First-principles data

Task: estimate the r2SCAN result for Nb2CBi in P-3m1.
Answer: volume per atom 18 Å³/atom

Q: What does r2SCAN+U give for Ca8PbCu7F32 in P2?
A: The volume per atom is 13 Å³/atom.

Q: What does r2SCAN give for Ti3WO6(PO4)2 in P1?
A: The volume per atom is 11 Å³/atom.

Task: estimate the r2SCAN result for FeCo2Si3 in Cmmm.
Answer: volume per atom 10 Å³/atom

Task: estimate the r2SCAN+rVV10 result for AgBi2O2(PO4) in Pna21.
Answer: volume per atom 14 Å³/atom

Q: What does HSEsol give for Si6O11S2 in C2?
A: The volume per atom is 16 Å³/atom.

Q: What does r2SCANh give for Ca4TiN4 in P-1?
A: The volume per atom is 16 Å³/atom.
Experiment gives it a volume of 15.77 Å³/atom (diffraction).

Task: estimate the r2SCAN+rVV10 result for La3ZnAlSeS6 in P21.
Answer: volume per atom 23 Å³/atom

Task: estimate the r2SCAN result for Rb2K5Li5Ba5Zn6GeF36 in Cm.
Answer: volume per atom 14 Å³/atom

Task: estimate the r2SCAN+rVV10 result for Ti2CBr2 in R-3m.
Answer: volume per atom 17 Å³/atom

Task: estimate the r2SCAN+rVV10 result for AmTe in Fm-3m.
Answer: volume per atom 33 Å³/atom

Q: What does r2SCAN give for Ti2TaW2C5 in P63/mmc?
A: The volume per atom is 10 Å³/atom.